{"compound": "AgAuO", "space_group": "P4/mmm", "method": "PBEsol", "formation energy [eV atom⁻¹]": 0.18}
{"compound": "PbSnS2", "space_group": "Imma", "method": "r2SCAN+SOC", "remark": "doubtful: it includes the strain energy of another functional's geometry", "energy relative to the ordered R-3m structure [meV/atom]": 2.574}
{"compound": "Mn2MgB2", "space_group": "Cmmm", "method": "PBE", "formation energy [eV atom⁻¹]": -0.30}
{"compound": "ordered Sn0.5Si1.5C3", "space_group": "R3m", "method": "SevenNet-0 (machine-learned potential)", "remark": "doubtful: it includes the strain energy of another functional's geometry", "formation energy [eV atom⁻¹]": 0.85}
{"compound": "Fe2CoMn", "space_group": "R3m", "system": "with the lattice vectors of Fe2CoPt", "method": "LDA", "N(E) within ~0.2 eV of EF [states/eV per atom]": 1.564, "mean Fermi speed [10⁵ m/s]": 1.998, "spin polarization P close to the Fermi level [%]": 2.92, "maximum spin magnetic moment on a single atom [μ_B]": 2.583}
{"compound": "W3MoSe6Te2", "space_group": "Pmm2", "method": "PBE+D3(BJ)", "lattice parameter along the a axis [angstrom]": 3.337, "b [angstrom]": 13.09, "lattice constant c [angstrom]": 5.769, "D_calc [g cm⁻³]": 9.072, "mean NN distance [angstrom]": 2.565}
{"compound": "BaPbSr2Hf4O12", "space_group": "I4/mmm", "system": "(001)-plane biaxial strain: +0.5%", "method": "r²SCAN", "lattice parameter along the a axis [angstrom]": 5.860, "lattice constant c [angstrom]": 16.46, "D_calc [g cm⁻³]": 8.380, "mean NN distance [angstrom]": 2.227, "shortest O–neighbor distance in the first coordination shell [angstrom]": 2.040, "maximum first-shell O–neighbour separation r_max [angstrom]": 2.074}
{"compound": "Hf2Au", "space_group": "I4/mmm", "system": "(001)-plane biaxial strain: +3%", "method": "revPBE", "atomic volume [Å^3/atom]": 21.2, "expt.": "unstrained Hf2Au (I4/mmm): volume = 20.19 Å³/atom (diffraction)"}
{"compound": "1T-SnSSe", "method": "MACE-MPA-0+D3(BJ) (machine-learned potential)", "formation energy [eV atom⁻¹]": -0.47}
{"compound": "4H-SiC", "space_group": "P63mc", "system": "-1.6% biaxial strain in the (0001) plane", "method": "PBE", "mh* (harmonic average over directions) [m_0]": 0.717, "total energy per atom referenced to zero strain [meV/atom]": 10.99, "average in-plane stress (σxx + σyy)/2 (tensile > 0) [GPa]": -9.925, "expt.": "unstrained SiC (4H, P63mc): hole mass = 1 m_e (300 K)"}
{"compound": "BaCu2PBr", "space_group": "I4mm", "method": "PBE", "remark": "without LO-TO splitting", "highest-frequency Γ mode without LO–TO splitting [1/cm]": 371}
{"compound": "In2AlAsSb2", "space_group": "P3m1", "system": "+1.6% biaxial strain in (0001), no Poisson relaxation", "method": "PBE", "remark": "doubtful", "N(E) within ~0.2 eV of EF [states/eV per atom]": 0.054}
{"compound": "MnGeO4", "space_group": "Cmmm", "system": "+2% biaxial strain in (001), no Poisson relaxation", "method": "PET-OMat-S (machine-learned potential)", "total energy per atom referenced to zero strain [meV/atom]": 9.341, "average in-plane stress (σxx + σyy)/2 (tensile > 0) [GPa]": 7.137}
{"compound": "BePb3S3Se", "space_group": "R3m", "method": "PET-OMAD-S (machine-learned potential)", "remark": "without LO-TO splitting", "highest-frequency Γ mode without LO–TO splitting [1/cm]": 410}
{"compound": "AuInSSe", "space_group": "I212121", "method": "MACE-MPA-0 (machine-learned potential)", "remark": "without LO-TO splitting", "highest-frequency Γ mode without LO–TO splitting [1/cm]": 289}
{"compound": "InGaSc2N4", "space_group": "P-42m", "system": "on the lattice of InGaAl2N4", "method": "PET-OMAD-S+D3(BJ) (machine-learned potential)", "remark": "without LO-TO splitting", "highest-frequency Γ mode without LO–TO splitting [1/cm]": 766}